Simulation summary

1. Ti3GaC (Pm-3m): HSE06 formation energy -0.73 eV per atom
2. tetragonal intermetallic RhPt3Zn4 (No. 123): r2SCAN formation energy -0.59 eV per atom
3. orthorhombic Cd5STe4 (No. 44): N12 formation energy -0.40 eV per atom
4. Cs2SI4 (I4/mmm): r2SCAN formation energy -1.08 eV per atom
5. hexagonal GaInO3: LDA formation energy -2.03 eV per atom
6. paraelectric Al2BaO4: r2SCAN formation energy -3.32 eV per atom [experiment: Al2BaO4 (P63): formation enthalpy -2324 kJ/mol (298 K, Kubaschewski's thermochemical tables)]
7. hexagonal Ge2Rh3Sc3Si (No. 189): vdW-DF2 (remark: doubtful: it includes the strain energy of another functional's geometry) formation energy -0.84 eV per atom
8. Hf2TiS6 (C2/m): rVV10 formation energy -1.60 eV per atom
9. CuHfP2 (P4/nmm): LDA formation energy -0.80 eV per atom
10. triclinic AlCdInSe3Te (No. 1): PBEsol formation energy -0.58 eV per atom
11. hexagonal intermetallic BaLaGa4 (No. 191): PBEsol formation energy -0.61 eV per atom
12. CoCuAl (I4mm): BEEF-vdW formation energy -0.20 eV per atom
13. tetragonal cadmium yttrium scandium carbide (CdY2ScC) (No. 123): r2SCAN+SOC formation energy -0.53 eV per atom
14. WPdNi (Cmcm): PET-OMat-S (machine-learned potential) formation energy -0.06 eV per atom
15. monoclinic scandium oxide (Sc2O3) (No. 12): HSE06 formation energy -3.68 eV per atom [experiment: Sc2O3 (C-type (bcc), Ia-3): formation enthalpy -1909 kJ/mol (298.15 K)]
16. tetragonal intermetallic Pt2RhAl (No. 123): optB86b-vdW formation energy -0.62 eV per atom